Computed values

rhombohedral BaSrLaRuO$_{6}$ in R3 (-3% (0001) biaxial strain) was studied in HSE06@PBE, where its computed VBM–CBM gap equals 2.3 eV.

hexagonal NaLiTe$_{2}$ in P6$_{3}$/mmc was studied in DFT-PBEsol (remark: without LO-TO splitting), where its maximum zone-center phonon frequency (no LO-TO splitting) equals 207 1/cm.

tetragonal In$_{4}$PAsSb$_{2}$ in I$\bar{4}$ (+1.5% (001) biaxial strain) was studied in PBE+D3(BJ), where its atomic volume equals 32 Å^3/atom.

monoclinic IrPtSi$_{2}$ in P2$_{1}$/m was studied in MACE-MPA-0 (machine-learned potential), where its atomic volume equals 15 Å^3/atom.

Within EAM (force field), cubic Laves phase Au$_{2}$Pb (+2% (001) biaxial strain) is found to have a lowest zone-centre optic mode frequency (negative when imaginary) of 40.22 1/cm.

Within DFT-PBEsol, cubic Co$_{2}$PdGe in Fm$\bar{3}$m (remark: without LO-TO splitting) is found to have a maximum zone-center phonon frequency (no LO-TO splitting) of 246 1/cm.

rhombohedral PtNiO$_{2}$ in R$\bar{3}$m was studied in DFT-PBE (remark: not the ground state; doubtful: the run may have ended in a false, metastable or unconverged electronic or spin state), where its mean density of states in a window of roughly ±0.2 eV centred on E$_{F}$ equals 0.719 states/eV per atom, its Fermi velocity averaged over the Fermi surface equals 3.233 10⁵ m/s and its maximum local spin moment equals 0.000 Bohr magnetons.

Within PBE+D3(BJ), 3R-molybdenum diselenide (+0.75% (0001) biaxial strain) is found to have a unit-cell edge length a of 3.308 angstrom, a c lattice constant of 18.89 angstrom, a crystallographic density D$_{x}$ of 7.062 g/cm³, a mean distance to the closest neighbouring atom of 2.533 angstrom, a shortest Se–neighbor distance in the first coordination shell of 2.532 angstrom and a d$_{max}$ from Se to its first coordination shell of 2.534 angstrom. Experiment gives unstrained MoSe2 (3-layer polytype, R3m) a = 3.292, c = 19.392 Å (powder). Experiment gives unstrained MoSe2 (hexagonal, P63/mmc) a density of 6.9 g/cm³ (298 K).

Within PET-OMat-S (machine-learned potential), rocksalt indium arsenide is found to have an atomic volume of 24 Å^3/atom. In the lab, InAs (F-43m) shows a volume of 27.79 Å³/atom (diffraction).

Within DFT-PBE, tetragonal CaVS$_{3}$ in P4mm (ferromagnetic order) is found to have a maximum local spin moment of 1.049 Bohr magnetons.

Within PET-MAD-S 1.6 (machine-learned potential), BaZrIn6 in P4/mmm (-1% uniaxial strain along [001]) is found to have an atomic volume of 26 Å^3/atom.

trigonal TiMoN$_{2}$ in P3m1 (-4.5% (10$\bar{1}$0) biaxial strain) was studied in PET-MAD-S 1.6 (machine-learned potential), where its atomic volume equals 9 Å^3/atom.

wurtz-stannite Li$_{2}$CdSnS$_{4}$ (+3% (010) biaxial strain) was studied in HSE06@PBE, where its computed VBM–CBM gap equals 2.7 eV. As measured, unstrained Li2CdSnS4 (orthorhombic, Pmn21) has a band gap of 3.26 eV.

A two-dimensional (2D) nanosheet of Cr$_{2}$IBr$_{5}$ (-2% in-plane biaxial strain) was studied in r²SCAN+rVV10 (remark: doubtful), where its CBM depth below vacuum equals 4.6 eV.

Within LDA (VWN), monoclinic Cd$_{3}$Bi$_{2}$S$_{2}$Cl$_{8}$ in C2/m is found to have a m$_{e}$* of 0.71 mₑ.

Within PBE+D3(BJ), hexagonal Ga$_{2}$SeS in P6$_{3}$mc (-1% uniaxial strain parallel to [1$\bar{1}$00]) is found to have a harmonic average of the effective mass of holes over crystal directions of 0.330 mₑ, a total energy per atom referenced to zero strain of 0.759 meV per atom and a uniaxial normal stress (compression negative) of -0.935 GPa.